DFT results

C13H12MnN8 in P-1 was studied in r²SCAN with spin–orbit coupling, where its magnetic anisotropy energy density equals 0.016 MJ/m³ and its magnetocrystalline energy equals 0.034 meV per magnetic atom.
Within r²SCAN+rVV10, RbHTe in #38 is found to have a NN H–H separation of 0.75 Å, a NN Te–Te separation of 2.82 Å and a first-neighbor distance r(Rb–H) of 3.06 Å.
Within r2SCAN, the 119Sn Mössbauer effect in YPd5Sn2 in #71 is found to have a δIS (Sn, rel. to CaSnO3 or SnO2) of 1.81 mm/s, a Sn Mössbauer ΔEQ of 1.91 mm/s, an electric field gradient Vzz at Sn of -23.1 ×10²¹ V/m² and an asymmetry parameter η of the Sn EFG tensor of 0.03.
Within r2SCAN, La3Sn4Bi in #140 is found to have a DOS at the Fermi level of 0.62 per eV per atom.
HfFeIrIn in F-43m was studied in r2SCAN, where its first-neighbor distance r(Fe–In) equals 2.78 Å, its first-neighbor distance r(Hf–Fe) equals 2.78 Å and its first-neighbor distance r(Hf–Ir) equals 2.78 Å.
Within r2SCAN, TaNb10 in C2/m is found to have a volume per atom of 18.0 Å3/atom.
Zn2MnPN4 in I-42m was studied in r2SCAN, where its theoretical smallest direct band-gap energy Eg,dir equals 0.42 eV.
Within r2SCAN, LaTiNbIr2 in I-4m2 is found to have a mean Bader effective charge QB of La of 1.49 e, a mean Bader effective charge QB of Ti of 1.37 e, a mean Bader effective charge QB of Nb of 1.08 e and a mean Bader effective charge QB of Ir of -1.97 e.
TlPb2Cl5 in P21/c was studied in r²SCAN+rVV10, where its volume per atom equals 27.1 Å3/atom. When it is measured, the volume is 27.68 Å³/atom (diffraction).
Within r2SCAN, TiFeP in P21/m is found to have a volume per atom of 12.5 Å3/atom.
Within r²SCAN+U+rVV10 shifted to the HSE06 gap, Rb3Mn2SnCl9 in #164 is found to have a long-wavelength refractive index of 1.84, a clamped-ion dielectric permittivity ε(∞) of 3.38, a refractive index at a wavelength of 589 nm of 1.89, a zero-frequency electronic birefringence Δn(0) of 0.007, a birefringence at 589 nm of 0.006 and an Abbe number (νd) of 20.
Within r²SCAN+rVV10, Sr2ScZrAs4 in #10 is found to have a spectral reflectance R(λ) at 450 nm of 28 %, a spectral reflectance R(λ) at 550 nm of 37 %, a spectral reflectance R(λ) at 633 nm of 37 % and a spectral reflectance R(λ) at 650 nm of 36 %.